[r²SCAN+U] hexagonal RbNiCl3 (rubidium nickel chloride) (P6_3/mmc): phonon cutoff frequency = 286 cm-1, mean phonon frequency = 145 cm-1, Debye temperature ΘD based on the mean phonon frequency ⟨ω⟩ = 278 K, largest phonon band gap = 0 cm-1, zero-point vibrational energy (ZPVE) = 26.9 meV/atom, cv at 298 K = 0.473 kJ/(kg K)
[r²SCAN] monoclinic CaSO3 (calcium sulfite) (P2_1/c): phonon cutoff frequency = 1072 cm-1, frequency of the uppermost LO branch as q → 0 = 1072 cm-1, mean phonon frequency = 417 cm-1, Debye temperature ΘD based on the mean phonon frequency ⟨ω⟩ = 801 K, largest phonon band gap = 212 cm-1, zero-point vibrational energy (ZPVE) = 77.6 meV/atom
[r²SCAN+rVV10] monoclinic AsBa2CuO (P2_1/m): phonon cutoff frequency = 450 cm-1, frequency of the uppermost LO branch as q → 0 = 450 cm-1, mean phonon frequency = 145 cm-1, Debye temperature ΘD based on the mean phonon frequency ⟨ω⟩ = 278 K, largest phonon band gap = 102 cm-1, zero-point vibrational energy (ZPVE) = 26.9 meV/atom
[r²SCAN] tetragonal Cd4F6O (P4_2/nmc): phonon cutoff frequency = 513 cm-1, frequency of the uppermost LO branch as q → 0 = 513 cm-1, mean phonon frequency = 229 cm-1, Debye temperature ΘD based on the mean phonon frequency ⟨ω⟩ = 439 K, largest phonon band gap = 39 cm-1, zero-point vibrational energy (ZPVE) = 42.5 meV/atom
[r²SCAN+rVV10] triclinic C18H16MnN5O4 (P-1): phonon cutoff frequency = 3199 cm-1, mean phonon frequency = 1099 cm-1, Debye temperature ΘD based on the mean phonon frequency ⟨ω⟩ = 2109 K, largest phonon band gap = 938 cm-1, zero-point vibrational energy (ZPVE) = 204.5 meV/atom, cv at 298 K = 0.966 kJ/(kg K)
[r²SCAN] tetragonal As4BeMgSi2 (I-4): phonon cutoff frequency = 482 cm-1, frequency of the uppermost LO branch as q → 0 = 482 cm-1, mean phonon frequency = 259 cm-1, Debye temperature ΘD based on the mean phonon frequency ⟨ω⟩ = 497 K, largest phonon band gap = 87 cm-1, zero-point vibrational energy (ZPVE) = 48.2 meV/atom
[r²SCAN+rVV10] tetragonal Ag4Te4Ti (I-42m): phonon cutoff frequency = 261 cm-1, frequency of the uppermost LO branch as q → 0 = 255 cm-1, mean phonon frequency = 114 cm-1, Debye temperature ΘD based on the mean phonon frequency ⟨ω⟩ = 218 K, largest phonon band gap = 79 cm-1, zero-point vibrational energy (ZPVE) = 21.1 meV/atom
[r²SCAN] Pr2Ta2O7Cl2 (C2/m): phonon cutoff frequency = 919 cm-1, frequency of the uppermost LO branch as q → 0 = 902 cm-1, mean phonon frequency = 314 cm-1, Debye temperature ΘD based on the mean phonon frequency ⟨ω⟩ = 603 K, largest phonon band gap = 9 cm-1, zero-point vibrational energy (ZPVE) = 58.4 meV/atom
[r²SCAN+rVV10] orthorhombic Ba2Bi2Mg (Cmc2_1): phonon cutoff frequency = 236 cm-1, frequency of the uppermost LO branch as q → 0 = 229 cm-1, mean phonon frequency = 97 cm-1, Debye temperature ΘD based on the mean phonon frequency ⟨ω⟩ = 185 K, largest phonon band gap = 25 cm-1, zero-point vibrational energy (ZPVE) = 18.0 meV/atom
[r²SCAN+rVV10] BaAg2SnSe4 (I222): phonon cutoff frequency = 249 cm-1, frequency of the uppermost LO branch as q → 0 = 249 cm-1, mean phonon frequency = 112 cm-1, Debye temperature ΘD based on the mean phonon frequency ⟨ω⟩ = 215 K, largest phonon band gap = 31 cm-1, zero-point vibrational energy (ZPVE) = 20.9 meV/atom; vs experiment: Debye temperature 160 K (polycrystal, calorimetric, Cp/T against T^2)
[r²SCAN+rVV10] orthorhombic AuI2K5O2 (Pbam): phonon cutoff frequency = 562 cm-1, frequency of the uppermost LO branch as q → 0 = 560 cm-1, mean phonon frequency = 149 cm-1, Debye temperature ΘD based on the mean phonon frequency ⟨ω⟩ = 286 K, largest phonon band gap = 211 cm-1, zero-point vibrational energy (ZPVE) = 27.8 meV/atom
[r²SCAN] orthorhombic B2Cs2LiNdO6 (Pbcm): phonon cutoff frequency = 1358 cm-1, frequency of the uppermost LO branch as q → 0 = 1358 cm-1, mean phonon frequency = 431 cm-1, Debye temperature ΘD based on the mean phonon frequency ⟨ω⟩ = 826 K, largest phonon band gap = 275 cm-1, zero-point vibrational energy (ZPVE) = 80.1 meV/atom
[r²SCAN] orthorhombic BaF5Ga (P2_12_12_1): phonon cutoff frequency = 595 cm-1, frequency of the uppermost LO branch as q → 0 = 595 cm-1, mean phonon frequency = 261 cm-1, Debye temperature ΘD based on the mean phonon frequency ⟨ω⟩ = 500 K, largest phonon band gap = 29 cm-1, zero-point vibrational energy (ZPVE) = 48.5 meV/atom
[r²SCAN] triclinic CuTiO3 (copper titanate) (P-1): phonon cutoff frequency = 797 cm-1, frequency of the uppermost LO branch as q → 0 = 797 cm-1, mean phonon frequency = 366 cm-1, Debye temperature ΘD based on the mean phonon frequency ⟨ω⟩ = 703 K, largest phonon band gap = 0 cm-1, zero-point vibrational energy (ZPVE) = 68.1 meV/atom
[r²SCAN] scheelite-type F4SrZn: phonon cutoff frequency = 505 cm-1, frequency of the uppermost LO branch as q → 0 = 505 cm-1, mean phonon frequency = 232 cm-1, Debye temperature ΘD based on the mean phonon frequency ⟨ω⟩ = 446 K, largest phonon band gap = 56 cm-1, zero-point vibrational energy (ZPVE) = 43.2 meV/atom
[r²SCAN] rhombohedral SSe3Zn4 (R3m): phonon cutoff frequency = 329 cm-1, frequency of the uppermost LO branch as q → 0 = 329 cm-1, mean phonon frequency = 168 cm-1, Debye temperature ΘD based on the mean phonon frequency ⟨ω⟩ = 322 K, largest phonon band gap = 0 cm-1, zero-point vibrational energy (ZPVE) = 31.2 meV/atom
[r²SCAN+rVV10] GaSbO3 (R-3): phonon cutoff frequency = 759 cm-1, mean phonon frequency = 357 cm-1, Debye temperature ΘD based on the mean phonon frequency ⟨ω⟩ = 685 K, largest phonon band gap = 17 cm-1, zero-point vibrational energy (ZPVE) = 66.4 meV/atom, cv at 298 K = 0.398 kJ/(kg K)
[r²SCAN+rVV10] Ca2GaSbSe5 (Cmc21): phonon cutoff frequency = 295 cm-1, frequency of the uppermost LO branch as q → 0 = 295 cm-1, mean phonon frequency = 134 cm-1, Debye temperature ΘD based on the mean phonon frequency ⟨ω⟩ = 258 K, largest phonon band gap = 16 cm-1, zero-point vibrational energy (ZPVE) = 25.0 meV/atom
[r²SCAN+rVV10] monoclinic C20H12MnN2O4 (C2/c): phonon cutoff frequency = 3202 cm-1, mean phonon frequency = 1052 cm-1, Debye temperature ΘD based on the mean phonon frequency ⟨ω⟩ = 2018 K, largest phonon band gap = 1514 cm-1, zero-point vibrational energy (ZPVE) = 195.6 meV/atom, cv at 298 K = 0.932 kJ/(kg K)
[r²SCAN+U] monoclinic BBiCo2O10P2 (P2_1/m): phonon cutoff frequency = 1170 cm-1, frequency of the uppermost LO branch as q → 0 = 1170 cm-1, mean phonon frequency = 491 cm-1, Debye temperature ΘD based on the mean phonon frequency ⟨ω⟩ = 942 K, largest phonon band gap = 85 cm-1, zero-point vibrational energy (ZPVE) = 91.3 meV/atom
[r²SCAN+rVV10] tetragonal AsBaCuS4 (I-4): phonon cutoff frequency = 399 cm-1, frequency of the uppermost LO branch as q → 0 = 389 cm-1, mean phonon frequency = 188 cm-1, Debye temperature ΘD based on the mean phonon frequency ⟨ω⟩ = 360 K, largest phonon band gap = 70 cm-1, zero-point vibrational energy (ZPVE) = 34.9 meV/atom
[r²SCAN] tetragonal As2Ba2Cr3O2 (I4/mmm): phonon cutoff frequency = 585 cm-1, mean phonon frequency = 197 cm-1, Debye temperature ΘD based on the mean phonon frequency ⟨ω⟩ = 378 K, largest phonon band gap = 9 cm-1, zero-point vibrational energy (ZPVE) = 36.7 meV/atom, cv at 298 K = 0.334 kJ/(kg K)
[r²SCAN+U] triclinic F6MnV (P-1): phonon cutoff frequency = 703 cm-1, frequency of the uppermost LO branch as q → 0 = 703 cm-1, mean phonon frequency = 280 cm-1, Debye temperature ΘD based on the mean phonon frequency ⟨ω⟩ = 538 K, largest phonon band gap = 61 cm-1, zero-point vibrational energy (ZPVE) = 52.2 meV/atom
[r²SCAN] tetragonal CdGeN2 (cadmium germanium nitride) (I-42d): phonon cutoff frequency = 809 cm-1, frequency of the uppermost LO branch as q → 0 = 809 cm-1, mean phonon frequency = 381 cm-1, Debye temperature ΘD based on the mean phonon frequency ⟨ω⟩ = 731 K, largest phonon band gap = 88 cm-1, zero-point vibrational energy (ZPVE) = 70.9 meV/atom
[r²SCAN+U] trigonal CoO6Pt2 (P-31m) (remark: may be too low, without LO-TO splitting): phonon cutoff frequency = 631 cm-1
[r²SCAN] tetragonal Ru2Si2Y (I4/mmm): phonon cutoff frequency = 400 cm-1, mean phonon frequency = 242 cm-1, Debye temperature ΘD based on the mean phonon frequency ⟨ω⟩ = 463 K, largest phonon band gap = 93 cm-1, zero-point vibrational energy (ZPVE) = 44.9 meV/atom, cv at 298 K = 0.315 kJ/(kg K)
[r²SCAN+rVV10] monoclinic S4SeSr5 (C2/m): phonon cutoff frequency = 282 cm-1, frequency of the uppermost LO branch as q → 0 = 282 cm-1, mean phonon frequency = 154 cm-1, Debye temperature ΘD based on the mean phonon frequency ⟨ω⟩ = 296 K, largest phonon band gap = 0 cm-1, zero-point vibrational energy (ZPVE) = 28.7 meV/atom
[r²SCAN] tetragonal Al2Zr3 (P4_2/mnm): phonon cutoff frequency = 393 cm-1, mean phonon frequency = 194 cm-1, Debye temperature ΘD based on the mean phonon frequency ⟨ω⟩ = 371 K, largest phonon band gap = 62 cm-1, zero-point vibrational energy (ZPVE) = 36.0 meV/atom, cv at 298 K = 0.350 kJ/(kg K)
[r²SCAN+rVV10] triclinic C18H20MnN4O8 (P-1): phonon cutoff frequency = 3435 cm-1, frequency of the uppermost LO branch as q → 0 = 3435 cm-1, mean phonon frequency = 1097 cm-1, Debye temperature ΘD based on the mean phonon frequency ⟨ω⟩ = 2104 K, largest phonon band gap = 768 cm-1, zero-point vibrational energy (ZPVE) = 204.0 meV/atom
[r²SCAN] monoclinic AgO8ScSe2 (C2/m): phonon cutoff frequency = 964 cm-1, frequency of the uppermost LO branch as q → 0 = 964 cm-1, mean phonon frequency = 376 cm-1, Debye temperature ΘD based on the mean phonon frequency ⟨ω⟩ = 721 K, largest phonon band gap = 278 cm-1, zero-point vibrational energy (ZPVE) = 69.9 meV/atom
[r²SCAN] tetragonal Al8Cr4Dy (I4/mmm): phonon cutoff frequency = 413 cm-1, mean phonon frequency = 236 cm-1, Debye temperature ΘD based on the mean phonon frequency ⟨ω⟩ = 452 K, largest phonon band gap = 0 cm-1, zero-point vibrational energy (ZPVE) = 43.8 meV/atom, cv at 298 K = 0.492 kJ/(kg K)
[r²SCAN] rhombohedral AlB6O18Sr6Y (R-3): phonon cutoff frequency = 1375 cm-1, frequency of the uppermost LO branch as q → 0 = 1355 cm-1, mean phonon frequency = 483 cm-1, Debye temperature ΘD based on the mean phonon frequency ⟨ω⟩ = 926 K, largest phonon band gap = 261 cm-1, zero-point vibrational energy (ZPVE) = 89.8 meV/atom